Simulation summary

crystal, symmetry, case, theory, remark, result, measured
Ba2Rh, #164, "neutral H interstitial, calculated in a cell of 36 atoms", r2SCAN+SOC, -, density of states N(E) averaged over approximately E_F ± 0.4 eV 0.590 states/eV per atom, -
Br2ClY, #12, -, r2SCAN+D3(BJ), doubtful, average electron effective mass 1.33 m_0, -
As3CdCsMg3, #25, "neutral Cs monovacancy, calculated in a cell of 32 atoms", HSE, -, calculated largest spacing between adjacent energy levels near the Fermi level 1.787 eV; calculated HOMO-LUMO gap 0.000 eV, -
KLuO2, #194, -, r²SCAN, -, E_f -3.02 eV per atom, -
ordered Sc0.6Ga0.4N, -, "film, in (001) orientation,, around 8 Å thick, {110} surface in the parent cubic setting, substitutional P on the outermost N sites", optB88-vdW, -, workfunction 4.93 eV, -
AgCoCl3, Cmc21, -, r2SCAN+D3(BJ), not the ground state; doubtful: two programs disagree under rVV10, average electron effective mass 3.30 m_0, -
InSrZn2, #160, "neutral Zn monovacancy (6-fold site), calculated in a cell of 32 atoms", HSE12s, -, density of states N(E) averaged over approximately E_F ± 0.4 eV 0.436 states/eV per atom, -
Cr2ZrS4, -, "(001) film, about 11 Å thick (on the ordered crystal's own axes)", r²SCAN, -, magnetic moment per atom 1.01 μB per atom, -
Ge6InTe8, #148, -, rev-vdW-DF2, -, density of states N(E) averaged over approximately E_F ± 0.4 eV 0.346 states/eV per atom, -
AlTaTiW(110), #216, t_film = 4.5 Å, GGA-PBEsol, -, calculated band gap 0.00 eV, -
AgCd2In2NaS6, #6, -, r²SCAN, -, E_f -0.79 eV per atom, -
clinopyroxene FeLiO6Si2, #15, -, rigid-ion Morse (force field), not the ground state, cell volume per atom 10.2 Å3/atom, volume = 10.42 Å³/atom (diffraction)
InBi, P4/nmm, "S substituting for Bi, 1 in 16", HSE, -, density of states N(E) averaged over approximately E_F ± 0.4 eV 0.243 states/eV per atom, -
AlCu6Zn5, #65, -, r²SCAN, -, lattice constant a 4.104 angstrom; b-axis lattice constant 12.32 angstrom; c-axis lattice parameter 5.933 angstrom; theoretical density 8.138 g cm⁻³; nearest-neighbor distance averaged over all atoms 2.531 angstrom; minimum distance between any two atoms 2.529 angstrom, -
Co11Cu3FeNi3, #143, long dopant–dopant distance, HSE, doubtful: it includes the strain energy of another functional's geometry, E(pair) − E(isolated defects) -0.024 eV, -
cubic BaZrO3, Pm-3m, "Mg substituting for Ba, 1 in 8", DFT-LDA, doubtful: it includes the strain energy of another functional's geometry, substitutional energy 2.51 eV, -